First-principles data

compound & symmetry & system & measured & functional & calculated smallest direct gap [eV] \\
\hline
cubic K₂RbBiBr₆ & Fm-3m, #225 & with the lattice vectors of K₂RbBiI₆ & - & DFT (PBEsol) & 3.309 \\
AlScO3 & C2/m & - & - & RPBE & 4.259 \\
monoclinic Cs₅RbCl₆ & P2/m, #10 & - & - & DFT (r2SCAN) & 5.634 \\
tetragonal Li₂CdSiS₄ & I-4, #82 & - & Li2CdSiS4 (orthorhombic, Pmn21): band gap = 3.76 eV & HSE06@PBE & 4.264 \\
trigonal ScCu₂GaO₄ & P-3m1, #164 & - & - & hybrid DFT (HSE06) & 3.658 \\
orthorhombic ordered Ge₀.₅Si₀.₅O₂ & P2₁2₁2, #18 & +1.2% isotropic strain within the (100) plane & - & HSE06@PBE & 4.865 \\
HfTiO4 & P-4m2 & - & - & hybrid DFT (HSE06) & 4.090 \\
HfTiSi2O8 & Pmmm & -4.5% biaxial strain in the (010) plane, other dimensions held & - & DFT (PBEsol) & 1.388 \\
tetragonal BaSrTi₂O₆ & P4/mmm, #123 & +1% [001] uniaxial strain & BaSrTi2O6 (alloy, Pm-3m): smallest direct gap = 3.96 eV (film, optical transmittance) & PBE0 & 4.207 \\
Sc2GaAlS6 & Cm & - & - & DFT (PBEsol) & 0.776 \\
monoclinic ordered Mg₀.₅Zn₀.₅O & Cm, #8 & - & Mg0.5Zn0.5O (alloy, P63mc): band gap = 4.5 eV (film) & DFT (PBE) & 1.988 \\
InAlPAs & P-4m2 & - & - & WC & 0.845 \\
trigonal ordered MoSe₀.₅Te₁.₅ & P3m1, #156 & +1% [0001] uniaxial strain & - & GW (G₀W₀@PBE) & 1.045 \\
GeS & - & freestanding sheet, +0.5% equibiaxial in-plane strain & - & DFT (r2SCAN) & 2.192 \\
PtS2 & - & sheet, +4% biaxial strain in its plane & - & DFT (PBEsol) & 1.533 \\
trigonal Ba₂SrO₃ & P-3m1, #164 & under 3 GPa pressure & - & GW (G₀W₀@PBE) & 3.691 \\
orthorhombic Al₃B₅N₈ & Pmm2, #25 & under 1.5 GPa pressure & - & rev-vdW-DF2 & 3.598 \\
HfZrO4 & Pc & -4.5% biaxial strain in the (001) plane, other dimensions held & - & HSE06@PBE & 6.125 \\
vacancy-ordered double perovskite Cs₂SnI₆ & - & -1% [111] uniaxial strain & - & GLLB-SC & 0.971 \\
scotlandite (PbSO₃) & - & +2% [001] uniaxial strain & - & DFT (PBEsol) & 3.220 \\
wurtzite AlN & P6₃mc, #186 & - & band gap = 6.02 eV (wurtzite, 298 K) & PBEsol0 & 6.189 \\
LuNbO4 & P2/c & - & - & rev-vdW-DF2 & 3.568 \\
AgAlTe2 & I-42d & +0.8% biaxial strain in the (001) plane & unstrained AgAlTe2 (chalcopyrite, I-42d): band gap = 2.27 eV (direct) & HSE06@PBE & 1.827 \\
orthorhombic HfSn₃O₈ & Cmmm, #65 & - & - & rev-vdW-DF2 & 1.023 \\